{"compound": "ZrSiO4", "space_group": "F-43m", "system": "on the lattice of TiSiO4", "method": "GGA-PBEsol", "elastic constant C11 [GPa]": 170.4, "elastic constant C12 [GPa]": 174.4, "elastic constant C44 [GPa]": -3.66}
{"compound": "rock-salt AgCl", "space_group": "Fm-3m", "system": "on the lattice of AgBr", "method": "PET-OMat-S (machine-learned potential)", "elastic constant C11 [GPa]": 16.36, "elastic constant C12 [GPa]": 25.77, "elastic constant C44 [GPa]": 10.00, "experimental value": "unstrained AgCl (Fm-3m): C12 = 39.08 GPa (single crystal, 20 K, ultrasonic), C44 = 6.35 GPa (single crystal, 230 K); unstrained AgCl (NaCl type, Fm-3m): C11 = 59.85 GPa (single crystal, 300 K, adiabatic)"}
{"compound": "YCs2AsSe", "space_group": "P-6m2", "method": "PET-OMat-S (machine-learned potential)", "remark": "doubtful: it relaxed to a cell whose proportions differ from the given one's by over 8%", "elastic constant C11 [GPa]": 31.88, "elastic constant C12 [GPa]": 29.87, "elastic constant C13 [GPa]": 1.10, "elastic constant C33 [GPa]": 22.06, "elastic constant C44 [GPa]": -0.80}
{"compound": "PtCo", "space_group": "Pm-3m", "system": "on the lattice of CoFe", "method": "PET-OMat-S (machine-learned potential)", "elastic constant C11 [GPa]": 345.8, "elastic constant C12 [GPa]": 586.2, "elastic constant C44 [GPa]": 284.3}